Simulation summary

When CsLuCdSe3 in Cmcm, no. 63 is calculated with r2SCAN+rVV10, the volume is 30.2 Å³/atom.

When Cd2ZnS3 in Cmc21 is calculated with r2SCAN+rVV10, the net moment is 0.00 μB/atom.

When a (11-1)-oriented La8Sc7RhO24 surface in P-1, no. 2 is calculated with r²SCAN, the surface energy is 1.37 J/m2.

We ran r²SCAN on K2NaBP2 in C2/m and found that its density is 1.78 g/cm³, its energy above competing phases is -14 meV/atom and its cohesive energy is 3.16 eV/atom.

When MgP2N4 in I-4, no. 82 is calculated with the study of doping limits (r2SCAN+rVV10, against HSE06's band edges), the n-type doping limit below the conduction-band bottom is 1.42 eV and the p-type doping limit above the valence-band top is 2.15 eV.

When YAsTe in Pnma, no. 62 is calculated with r²SCAN, the volume is 25.5 Å³/atom.

We ran r²SCAN on Y12Cu5In in Immm, no. 71 and found that its mean energy of a set of vacancies is 1.56 eV.

We ran r²SCAN on a (010)-oriented YInN2 surface in Pna21, no. 33 and found that its surface energy is 1.39 J/m2.

We ran r2SCAN+rVV10 on geikielite (magnesium titanate) (spin-paired calculation) and found that its volume is 10.2 Å³/atom. When MgTiO3 (R-3) is measured, the volume is 10.25 Å³/atom (diffraction).

When FeGaO3 (gallium ferrite) in R-3, no. 148 is calculated with HSE, the net moment is 0.00 μB/atom. When FeGaO3 (orthorhombic Pc2_1n, Pna21) is measured, the saturation moment per atom is 0.09 μB (ceramic, 5 K, vibrating sample magnetometry).

When BaSnAs2 in I4/mcm, no. 140 is calculated with r2SCAN+rVV10, the energy of formation is -0.80 eV/atom.

We ran r²SCAN on MgCd5 in P-62m, no. 189 and found that its share of the equilibrium shape on {0001} is 39.9 %.

When a (001)-oriented Mn7ZnN2 surface in P4/mmm, no. 123 is calculated with RPBE, the adsorption energy of CO by RPBE is -1.37 eV.

We ran HSE on wittichenite-type Cu3SbS3 and found that its theoretical band gap is 2.04 eV. In the lab, Cu3SbS3 (phase not stated) shows a band gap of 1.83 eV (approximate value).

When Cs10SbAsS8Cl4 in Imm2 is calculated with HSEsol, the net moment is 0.00 μB/atom.

We ran RPBE on a (11-20)-oriented Mn4Co3 surface in R-3, no. 148 and found that its adsorption energy of H by RPBE is -0.67 eV, its adsorption energy of OH by RPBE is -0.96 eV and its adsorption energy of H less that of OH by RPBE is 0.29 eV.

We ran r²SCAN on a (301)-oriented Sr2IrSi surface in Pnma, no. 62 and found that its work function is 2.58 eV.

When the (013) surface of La2Ni2Ir in Immm (no spin) is calculated with r2SCAN+rVV10, the work function is 2.98 eV.

We ran G0W0@r2SCAN (with r2SCAN's spin-orbit coupling added) on Sr8Sb5Cl in I-4 and found that its theoretical least direct gap by G0W0 with spin-orbit coupling is 1.73 eV and its theoretical excess of the least direct gap over the band gap by G0W0 with spin-orbit coupling is 0.00 eV.

We ran r²SCAN on ThHf4C5 in R-3m and found that its net moment is 0.00 μB/atom.

We ran r²SCAN on LaMo6S8 (lanthanum molybdenum sulfide) in R-3, no. 148 and found that its density is 5.71 g/cm³, its energy above competing phases is -62 meV/atom, its cohesive energy is 5.21 eV/atom and its states at Fermi level is 0.46 per eV per atom.

We ran r2SCAN, against HSE06's band edges on a Ga-for-Ge substitution (Ga_Ge) in MgGeP2 (magnesium germanium phosphide) in I-42d, no. 122 and found that its defect's donor level, below the conduction-band bottom is 2.00 eV, its defect's acceptor level, above the valence-band top is 0.10 eV and its defect's deepest level, from the nearer band edge is 0.10 eV.

We ran r2SCAN+rVV10 on TlTaS3 in Pnma and found that its theoretical band gap is 0.56 eV. In the lab, it shows an optical gap of 0.78 eV (at an unstated temperature).

When Ag13Zn2 in C2/m is calculated with r2SCAN+rVV10, the volume is 16.5 Å³/atom.

When interstitial O (O_i) in γ-titanium aluminide in P4/mmm, no. 123 is calculated with r²SCAN, the binding energy of one added O atom is 3.69 eV, the volume that one added O atom takes up is 5.5 Å³ and the change of the cell's net moment with one O atom added is 0.00 μB.

When dolomite-type SrSn(BO3)2 is calculated with HSE, the net moment is 0.00 μB/atom.

When Ag2CdSiSe2S2 in Pc (elements: metals) is calculated with HSE, the energy of the cheapest swap of two unlike atoms is 0.24 eV.

When PtB26N27 in P1, no. 1 is calculated with HSE, the theoretical band gap is 1.87 eV.

We ran r2SCAN+U on NaSr15Co8Nb8O48 in F-43m, no. 216 and found that its theoretical band gap is 0.00 eV.

When BiInO3 in Pna21 is calculated with r²SCAN, the shear modulus is 48 GPa and the Young's modulus is 126 GPa.

When Hf3Zn11 in Cmmm, no. 65 is calculated with r²SCAN, the volume is 15.7 Å³/atom.

When a neutral missing N atom (v_N) in ScTi4N6 in C2/m, no. 12 (nitrogen chemical potential at its upper limit) is calculated with r²SCAN, the defect formation energy is 2.62 eV.